When Cu$_{3}$Al$_{5}$ (P$\bar{6}$m2) is calculated with DFT (PBEsol), the average volume per atom is 14.0 Å³ per atom.
We ran DFT (PBEsol) on Mg$_{2}$ZnO$_{3}$ (Immm) (pressure: 4 GPa) and found that its average volume per atom is 9.3 Å³ per atom.
We ran BEEF-vdW on AgInSe (Cmcm) and found that its average volume per atom is 27.8 Å³ per atom.
We ran SevenNet-0 (machine-learned potential) on AuAl$_{3}$As$_{2}$Se$_{2}$ (P$\bar{4}$m2) and found that its average volume per atom is 24.3 Å³ per atom.
When KAuSe$_{2}$ (P4/mbm) is calculated with HISS, the average volume per atom is 28.2 Å³ per atom. In the lab, it shows a volume of 27.16 Å³/atom (diffraction).
We ran HISS on In3Al2N3Sb2 (R3m) and found that its average volume per atom is 19.3 Å³ per atom.
We ran DFT (r2SCAN) on rock-salt cadmium sulfide and found that its average volume per atom is 20.3 Å³ per atom. Measurements on CdS (F-43m) find a volume of 24.81 Å³/atom (diffraction).
We ran BEEF-vdW on Y$_{2}$ScInN$_{4}$ (P4/mmm) ((001) biaxial strain, ε = -0.5%) and found that its average volume per atom is 13.6 Å³ per atom.
We ran DFT (PBEsol) on HgZn$_{8}$ (I4/mmm) and found that its average volume per atom is 15.1 Å³ per atom.
When LaPdZnGe$_{2}$ (I$\bar{4}$m2) ((110) biaxial strain, ε = -1%) is calculated with PET-MAD-S 1.6 (machine-learned potential), the average volume per atom is 19.0 Å³ per atom.
When Cs$_{2}$SrCaI$_{2}$Br$_{4}$ (I4/mmm) is calculated with MACE-MPA-0 (machine-learned potential), the average volume per atom is 44.1 Å³ per atom.
We ran r²SCAN+D3(BJ) on HfSeTe (P3m1) and found that its average volume per atom is 28.0 Å³ per atom.